Simulation summary

crystal	space group	case	method	result	measured
FeGeSi	Cmmm	biaxial ε∥ = -3%, (001) plane	r²SCAN	magnetic moment per atom 0.4 μB/atom	-
TaV4WC6	P-6	+1.6% biaxial strain in the (0001) plane, other dimensions held	r²SCAN	DOS near EF (about ±0.4 eV) 0.849 states/eV per atom; strain energy 10.50 meV per atom; average in-plane stress (σxx + σyy)/2 (tensile > 0) 10.27 GPa	-
Pb3Zr2SnO9	Pm	-	HSE	calculated band-gap energy 3.9 eV	-
Cs2AuMnCl6	P-3m1	at a pressure of 8 GPa	GGA-PBEsol	magnetic moment per atom 0.4 μB/atom	-
AlB4P5	Cm	-	GGA-PBE	volume 13 Å3/atom	-
triiron aluminide	Fm-3m	-	r²SCAN	magnetic moment per atom 1.9 μB/atom	saturation moment per atom = 1.3 μB
In2GeSiO7	Cm	-	SCAN	electron effective mass m* 0.32 m₀	-
ordered In0.6Ga0.2Al0.2Sb	R3m	-	MACE-MPA-0+D3(BJ) (machine-learned potential)	E_f 0.0 eV/atom	-
KLaSn2O6	Amm2	biaxial ε∥ = +1%, (010) plane	GGA-PBE	calculated band-gap energy 1.0 eV	-
BeTm2Co2Zn	P21/m	-	GGA-PBE	E_f -0.3 eV/atom	-
aluminum tantalate	Cmc21	uniaxial ε_[001] = +3%, ε⊥ = 0	PBEsol0	calculated minimum vertical band gap 5.796 eV	-
cubic gallium phosphide	-	-	HSE06@PBE	calculated band-gap energy 2.3 eV	band gap = 2.26 eV (approximate)
Hf2Cd	I4/mmm	-	rVV10	E_f -0.1 eV/atom	-
ordered Si0.5Ge0.5O2	Cmmm	-	GGA-PBEsol	E_f -2.2 eV/atom	-
hexagonal gadolinium oxide	P-3m1	biaxial ε∥ = +1%, (0001) plane	HSE	magnetic moment per atom 2.8 μB/atom	-
titanium orthosilicate	R-3m	-	GGA-PBE	electron effective mass m* 1.25 m₀	-
PdAuPb4	I422	+2.4% biaxial strain in the (001) plane	PET-MAD-S 1.6 (machine-learned potential)	strain energy 5.717 meV per atom; average in-plane stress (σxx + σyy)/2 (tensile > 0) 1.559 GPa	-
Ta2Ag	Cmmm	on the lattice of Mo2Ag	GGA-PBE	DOS near EF (about ±0.2 eV) 0.808 states/eV per atom	-
Cs2AgYCl6	Fm-3m	-	GGA-PBEsol	ρ 3.798 g/cm³; ⟨dNN⟩ 2.839 Å; lattice parameter a 10.57 Å; average distance from the Ag site to its 6 nearest neighbors 2.680 Å	a = 10.693 Å (elpasolite (cubic K2NaAlF6 type), powder X-ray diffraction)
Ti4WC5	R-3m	biaxial ε∥ = +1.6%, (0001) plane	GGA-PBE	calculated band-gap energy 0.0 eV	-
MoTeO6	Pmn21	biaxial ε∥ = +1%, (010) plane	rev-vdW-DF2	calculated band-gap energy 0.0 eV	-
AuCu3O8	Amm2	-	PBEsol+D3(BJ)	DOS near EF (about ±0.4 eV) 0.524 states/eV per atom	-
TiSSe	P-3m1	keeping the HfSSe lattice	rev-vdW-DF2	elastic constant C33 10.28 GPa; elastic constant C44 8.18 GPa; Poisson's ratio (Hill) 0.081	-
cubic barium stannate	Pm-3m	-	DFT-LDA	calculated minimum vertical band gap 1.606 eV	smallest direct gap = 3.1 eV (cubic perovskite, single crystal, optical transmission)